The (010) surface of WMo (Cmmm) (11.1 Å film) was studied in LDA (VWN), where its theoretical energy band gap equals 0.00 eV. In the lab, InSe (gamma, layered, R3m) shows an optical gap of 1.48 eV (few layers, 5 layers, 300 K, photoluminescence). A freestanding sheet of monoclinic indium monoselenide (1 ML) was studied in HSE06, where its theoretical energy band gap equals 2.47 eV. cubic Cs4SnS4 (P-43m, cubic) was studied in HSE06, where its theoretical energy band gap equals 3.52 eV. Within PBEsol, the (100) surface of tetragonal Ca3H2I4 (I4/mmm, tetragonal) (film thickness 13.4 Å) is found to have a theoretical energy band gap of 2.36 eV. Measurements on WS2 (R3m) find an optical gap of 2.02 eV (film, 1 layer, photoluminescence band centre). A freestanding sheet of 3R-tungsten disulfide (R3m, rhombohedral) (1 ML) was studied in HSE06@PBE, where its theoretical energy band gap equals 2.35 eV. A freestanding sheet of Ga6Te3SeS2 was studied in GLLB-SC, where its theoretical energy band gap equals 2.54 eV. The (111) surface of antifluorite magnesium plumbide (film thickness 8.0 Å) was studied in PW91, where its theoretical energy band gap equals 0.17 eV. Within PBE, the (110) surface of orthorhombic LiNO2 (Imm2, orthorhombic) (film thickness 13.9 Å) is found to have a theoretical energy band gap of 2.05 eV. Within PBE, the (10-10) surface of rhombohedral ordered Zr0.5Ti0.5N (R-3m, rhombohedral) (film thickness 5.4 Å) is found to have a theoretical energy band gap of 0.00 eV. A (100) film of AlCu (about 11 Å thick) was studied in LDA, where its theoretical energy band gap equals 0.00 eV. As measured, WO2Cl2 (Cc) has a band gap of 2.8 eV (UV-vis diffuse reflectance). Within HSE06@PBE, orthorhombic WO2Cl2 (tungsten dichloride dioxide) (Pmc21, orthorhombic) is found to have a theoretical energy band gap of 3.27 eV. The (110) surface of tetragonal Pb3SeTe2 (I4/mmm, tetragonal) (film thickness 9.5 Å) was studied in AM05, where its theoretical energy band gap equals 0.72 eV. Within PBEsol, the (100) surface of orthorhombic Ti2CoNiSi2 (Pmn21, orthorhombic) (film thickness 7.3 Å) is found to have a theoretical energy band gap of 0.00 eV. A (0001) film of Fe3Ni2 (about 8 Å thick ({111} on the underlying cubic axes)) was studied in PBE, where its theoretical energy band gap equals 0.00 eV. Within MS2, the (110) surface of zinc-blende tin carbide (7.2 Å layer with hydrogen surface passivation) is found to have a theoretical energy band gap of 2.20 eV. In the lab, bulk HfGeTe4 (Cmc21) shows a band gap of 0.6 eV (UV-vis-NIR absorption). The (110) surface of orthorhombic HfGeTe4 (Cmc21, orthorhombic) (film thickness 7.7 Å) was studied in HSE06@PBE, where its theoretical energy band gap equals 0.98 eV. In experiments on bulk CdBr2 (R-3m), the band gap is 4.47 eV. Within PBE+D3(BJ), a freestanding sheet of CdCl2-type cadmium bromide (number of layers: 2) is found to have a theoretical energy band gap of 3.06 eV. PbHgSeTe (P63mc) was studied in HSEsol, where its theoretical energy band gap equals 0.86 eV. Within PW91, the (001) surface of tetragonal TaNb2C3 (I4/mmm, tetragonal) (film thickness 13.5 Å) is found to have a theoretical energy band gap of 0.00 eV. The (010) surface of W2MoGe3Si3 (Cm) (7.0 Å film) was studied in PBE, where its theoretical energy band gap equals 0.00 eV. The (111) surface of TaRu3 (Pm-3m) (8.9 Å film) was studied in PBEsol, where its theoretical energy band gap equals 0.00 eV. Within HSE06, the (10-10) surface of Mo3TlTe3 (P63/m) (8.2 Å film) is found to have a theoretical energy band gap of 0.00 eV. When bulk TiSi2 (C49, Cmcm) is measured, the band gap is 0 eV (metallic, no gap). The (001) surface of C49 TiSi2 (Cmcm) (5.3 Å film) was studied in rVV10, where its theoretical energy band gap equals 0.00 eV. Within PBE, the (001) surface of HfZrO4 (P-421m) (12.9 Å film) is found to have a theoretical energy band gap of 3.58 eV. In experiments on bulk Al2O3 (phase not stated), the band gap is 8.8 eV (direct). Within HSE06@PBE, the (11-20) surface of rhombohedral Al2O3 (alumina) (R3m, rhombohedral) (film thickness 9.1 Å) is found to have a theoretical energy band gap of 5.16 eV. cubic K2BiNbO6 (Fm-3m, cubic) was studied in PBE, where its theoretical energy band gap equals 0.16 eV. The (10-10) surface of Cs2ClBr (R-3m) (5.9 Å film) was studied in HSE06@PBE, where its theoretical energy band gap equals 5.01 eV. orthorhombic AlBSbP (I212121, orthorhombic) was studied in LDA, where its theoretical energy band gap equals 0.29 eV. Within HSE06, beta-MoSi2 (P6222) is found to have a theoretical energy band gap of 0.56 eV. In experiments on Sr2MgSi2O7 (P-421m), the optical gap is 7.29 eV (powder, 10 K, host exciton peak in synchrotron VUV excitation spectrum). Within HSE06@PBE, Sr-åkermanite (Sr2MgSi2O7) (P-421m) is found to have a theoretical energy band gap of 6.32 eV. Al5InAs5P (Cm) was studied in PBEsol, where its theoretical energy band gap equals 1.37 eV. In the lab, bulk LiTaO3 (R3c) shows a band gap of 4.7 eV. The (11-20) surface of ferroelectric lithium tantalate (film thickness 10.2 Å) was studied in LDA, where its theoretical energy band gap equals 3.43 eV.